Simulation summary

Ba₂CrO₆Sb [Fm3̄m] by r2SCAN => largest local spin magnetic moment μ_spin 2.830 Bohr magnetons
ScGaGeSiO7 [P1], -2% biaxial strain in the (001) plane by r2SCAN => hole eff. mass (directional harmonic avg.) 1.749 m0, strain energy E_s 7.102 meV per atom, average of the two in-plane principal stresses (tension taken as positive) -5.186 GPa
ordered Hf₁.₅Zr₁.₅N₂ [Cm], -2% [001] uniaxial strain by PBEsol => a-axis lattice constant 15.75 Å, b-axis length 3.229 Å, lattice parameter c 5.450 Å, theoretical density 10.46 g/cm3, nearest-neighbor distance averaged over all atoms 2.234 Å, d_min(Zr–first shell) 2.256 Å
Nb₂O₈Pb₃ [C2] by PBE => V/N 17.3 A^3/atom
In6GaAlN8 [Pm], at 9 GPa by PBE => maximum distance from Ga to its first-shell neighbors 2.085 Å, dilatation ΔV/V -5.812 %
ordered Ge₀.₅Sn₀.₅BrI [R3m], -2.4% [11̄00] uniaxial strain by rev-vdW-DF2 => average transverse strain 0.725 %
ordered Sc₀.₅Al₀.₅N [P4/mmm], +3% biaxial strain in (100), no Poisson relaxation by PBE => lowest zone-center optical phonon frequency (negative if imaginary) -142.3 cm⁻¹
O₅Ta₂ [Cmmm], -2.4% strain along [001], no Poisson relaxation by PBE => strain energy E_s 19.05 meV per atom, uniaxial stress σ (positive in tension) -17.72 GPa
LaO₆Pb₂Ta [R3̄], R3̄ atomic arrangement with 73% mixed pairs by PBE => a-axis lattice constant 6.222 Å, lattice parameter c 14.25 Å, theoretical density 8.656 g/cm3, nearest-neighbor distance averaged over all atoms 2.175 Å
simple cubic Ge [Pm3̄m] by rSCAN => DOS(E_F) 0.462 states/eV per atom, elastic constant C44 16.86 GPa
AuCu₂Ni₆Sn₃ [Immm], biaxially strained by +1% in the (100) plane by PBEsol => a-axis lattice constant 3.980 Å, b-axis length 6.640 Å, lattice parameter c 12.21 Å, theoretical density 10.63 g/cm3, nearest-neighbor distance averaged over all atoms 2.556 Å, d_min(Cu–first shell) 2.562 Å
Sc2InN3 [Immm], -1.2% uniaxial strain along [100] by LDA => V/N 11.3 A^3/atom
MgO₃Zn₂ [P3m1], biaxially strained by -0.75% in the (0001) plane by PBE => V/N 12.2 A^3/atom
HfNbO₆Pb₂ [P4/mmm], biaxially strained by -1.5% in the (001) plane by PBEsol => V/N 13.2 A^3/atom
Sr5MgV3O12 [P31m] by PBE+U => magnetic moment per atom 0.14 μ_B/atom
AlBNP [P6̄m2], -2% [112̄0] uniaxial strain by PBE+D3(BJ) => V/N 13.8 A^3/atom
Hg4SeTe3 [R3m] by PBEsol => a-axis lattice constant 4.548 Å, lattice parameter c 44.47 Å, theoretical density 7.906 g/cm3, nearest-neighbor distance averaged over all atoms 2.760 Å, d_min(Se–first shell) 2.661 Å, maximum distance from Se to its first-shell neighbors 2.731 Å
GeS [R3m] by GW (G0W0 from PBE) (remark: doubtful: the step to a band edge, which was taken from another method's bands, may not hold here) => computed lowest direct bandgap 0.215 eV; vs measured: GeS (Pnma): smallest direct gap = 1.59 eV (single crystal, 295 K, photoreflectance)
C₂HfTa [P4/mmm] by PBE (remark: without LO-TO splitting) => maximum zone-center phonon frequency (no LO-TO splitting) 628 cm⁻¹
AgAuMn2As2 [P-4m2] by SevenNet-l3i5 (machine-learned potential) (remark: without LO-TO splitting) => maximum zone-center phonon frequency (no LO-TO splitting) 209 cm⁻¹
Ge₂Si₅ [Imma] by PET-OMat-S (machine-learned potential) => V/N 21.3 A^3/atom
MgRh6P4 [P-6m2], +2% biaxial strain in the (0001) plane, other dimensions held by LDA => DOS within ~0.4 eV of E_F 0.475 states/eV per atom
cubic diamond (C) by rev-vdW-DF2 => Hill shear modulus 516.6 GPa, Hill Young's modulus E_H 1110 GPa, total energy with respect to the R3̄m structure 34.98 meV per atom, Poisson's ratio ν_H in the Hill approximation 0.074, H_V (empirical estimate) 78.02 GPa; vs measured: shear modulus = 535 GPa (diamond, isotropic average), Young's modulus = 1000 GPa (diamond), Poisson's ratio = 0.07 (diamond, 298 K), Vickers hardness = 96 GPa
InS, two-dimensional structure, uniaxially strained in-plane by -1.5%, normal to a shortest lattice vector by HSE06@PBE => ionisation energy 6.94 eV